DFT results

MgVGe (space group P4/nmm), at 2 GPa / PET-MAD-S 1.6 (machine-learned potential) / average volume per atom 16.5 Å3/atom
AlB₃Sb₃As (space group Pm, No. 6) / DFT (r2SCAN) / average volume per atom 19.5 Å3/atom
TaVSi₂SbP (space group P4mm, No. 99) / HISS / average volume per atom 15.3 Å3/atom
B4N3As (space group P3m1), -1.2% biaxial strain in the (0001) plane / DFT (r2SCAN) / average volume per atom 7.4 Å3/atom
Cu₂Zn₄GeSi (space group P-6m2, No. 187) / MACE-MPA-0 (machine-learned potential) / average volume per atom 15.2 Å3/atom
ZrTiSi (space group I4/mmm, No. 139) / DFT-PBEsol / average volume per atom 17.1 Å3/atom
K₂Pd₂PtTe₄ (space group C2/m, No. 12) / r²SCAN+rVV10+SOC / average volume per atom 29.4 Å3/atom
SbGa₃P₄ (space group P3m1, No. 156) / PET-OMat-S (machine-learned potential) / average volume per atom 23.2 Å3/atom
SrSn₄Se₅ (space group Immm, No. 71), -2% axial strain in the [010] direction / DFT-PBEsol / average volume per atom 26.7 Å3/atom
LaInS₂ (space group R-3m, No. 166) / DFT (r2SCAN) / average volume per atom 29.0 Å3/atom
Bi2S3 (space group R-3c), +1.6% uniaxial strain along [0001] / AM05 / average volume per atom 27.6 Å3/atom; vs experiment: unstrained Bi2S3 (Pnma): volume 25.11 Å³/atom (diffraction)
K₂PtS₂ (space group Immm, No. 71), +2% (010) biaxial strain / PET-OMat-S (machine-learned potential) / average volume per atom 25.7 Å3/atom; vs experiment: unstrained K2PtS2 (Immm): volume 23.82 Å³/atom (diffraction)
Ca3MgC4N8 (space group R-3m) / PET-OMAD-S (machine-learned potential) / average volume per atom 13.3 Å3/atom
Ba₂OsBiO₆ (space group R-3, No. 148), at 3 gigapascals / hybrid DFT (HSE06) (remark: not the ground state) / average volume per atom 15.0 Å3/atom
In2SnSTe2 (space group P3m1) / DFT (r2SCAN) / average volume per atom 28.7 Å3/atom
BaCaN₁₂ (space group Pm, No. 6) / PET-OMat-S (machine-learned potential) / average volume per atom 15.3 Å3/atom
InB₃As₄ (space group R3m, No. 160), at 10 gigapascals / GFN1-xTB (tight binding) / average volume per atom 14.2 Å3/atom
K₂ZnSe₂ (space group Ibam, No. 72) / hybrid DFT (HSE06) / average volume per atom 29.9 Å3/atom
ZnSb₂S (space group R3m, No. 160) / HSE06+D3(BJ) / average volume per atom 26.0 Å3/atom
CuAl2-type FeZr₂ / DFT (r2SCAN) / average volume per atom 18.6 Å3/atom; vs experiment: volume 19.01 Å³/atom (diffraction)
CdSiTeO₆ (space group P312, No. 149) / LAK / average volume per atom 11.6 Å3/atom
B2 RuAl (space group Pm-3m, No. 221), +1% (110) biaxial strain / DFT (r2SCAN) / average volume per atom 13.4 Å3/atom; vs experiment: unstrained RuAl (Pm-3m): volume 13.39 Å³/atom (diffraction)
scheelite CaWO₄ / optB88-vdW / average volume per atom 13.2 Å3/atom; vs experiment: volume 13.03 Å³/atom (diffraction)
NbTaCr (space group Imma, No. 74) / r²SCAN+rVV10 / average volume per atom 16.2 Å3/atom